According to GGA-PBEsol, Eu4Se3S [Pm-3m] has a maximum atom-resolved spin moment of 6.561 Bohr magnetons and an enthalpy of mixing ΔH$_{mix}$ from the Fm-3m end members EuS and EuSe of 13.52 meV per atom.

According to GGA-PBEsol, an As$_{\mathrm{S}}$ center in lanthanum copper oxysulfide [P4/nmm, #129] (1/8 substitution) has a substitution energy E$_{sub}$ of 1.62 eV.

In experiments on bulk Bi2OS2 (tetragonal layered, CeOBiS2 type, P4/nmm), the band gap is 0.99 eV (powder, diffuse reflectance). At the PBE+D3 level, a 2D slab of Bi$_{2}$OS$_{2}$ [P4/nmm, #129] (1L) shows a calculated energy gap of 0.99 eV.

At the RPBE level, a neutral V$_{\mathrm{Mg}}$ center (site 2 of 3) in Al$_{2}$Mg$_{3}$O$_{6}$ [R3m, #160] (44-atom simulation cell) shows a M$_{tot}$ per cell of 2 Bohr magnetons and a maximum atom-resolved spin moment of 0.574 Bohr magnetons.

At the GGA-PBE level, an O$_{\mathrm{C}}$ center in Hf$_{2}$CH [R-3m, #166] (1/7 substitution) shows a density of states within about 0.4 eV of the Fermi energy of 0.430 states/eV per atom.

Experimentally, V2O5 (Pmmn) has an electron affinity of 6.46 eV. According to GGA-PBE, a (010)-oriented surface of α-vanadium pentoxide (thickness t = 17.5 Å) has an electron affinity of 5.58 eV.

According to r²SCAN, a Cd$_{\mathrm{Sc}}$ center (site 1 of 3) in GaSc$_{5}$N$_{6}$ [C2/m, #12] (1/10 substitution) (remark: doubtful: it includes the strain energy of another functional's geometry) has a substitution energy E$_{sub}$ of 6.74 eV.

According to GGA-PBEsol, a Ga$_{\mathrm{Ge}}$ center (next to 3 C and 1 Ge) in Ge$_{2}$SiC [Cm, #8] (doped with 25% gallium) has a density of states within about 0.4 eV of the Fermi energy of 0.137 states/eV per atom.

According to GGA-PBE, Al$_{5}$Cu$_{3}$Ru$_{2}$ [P4/mmm, #123] (remark: doubtful) has a density of states within about 0.4 eV of the Fermi energy of 0.342 states/eV per atom.

At the GGA-PBEsol level, beta-Ge3N4 [P63/m] shows an atomic volume of 12.4 A^3/atom.

At the GGA-PBEsol level, a neutral V$_{\mathrm{Ge}}$ center (site 2 of 2) in Sn$_{3}$Ge$_{2}$SiN$_{8}$ [Pm, #6] (28-atom supercell, elemental reference states) shows a ΔE$_{f}$ of 8.49 eV.

In experiments on In2O3 (Ia-3), the ionisation energy is 8.15 eV. At the GGA-PBE level, a (0001)-oriented surface of rhombohedral indium oxide (thickness t = 9.7 Å) shows an IP of 6.52 eV.

At the optB88-vdW level, a 2D slab of 1T-hafnium disulfide (2-layer) shows a calculated smallest valence-to-conduction band gap at the same k-point of 2.015 eV.

At the GGA-PBE level, a neutral W vacancy in a sheet of WSSe (36-atom cell, from the pure elements) shows a ΔE$_{f}$ of 5.72 eV.

Measurements on Ga3In2N5 (alloy, P63mc) find a band gap of 2.05 eV (film, optical transmission). At the LDA level, Ga$_{3}$In$_{2}$N$_{5}$ [R3m, #160] shows a calculated max. energy gap near E$_{F}$ of 0.213 eV and a calculated occupied-unoccupied gap of 0.213 eV.

According to GGA-PBEsol, an As$_{\mathrm{Te}}$ center in manganese ditelluride [Pa-3, #205] (1/16 substitution) (remark: not the ground state) has a cell length a of 6.419 Å, a doped-site bond distance d$_{avg}$, averaged over the 4 nearest neighbours of 2.604 Å and a change in cell volume per atom of 6.259 %.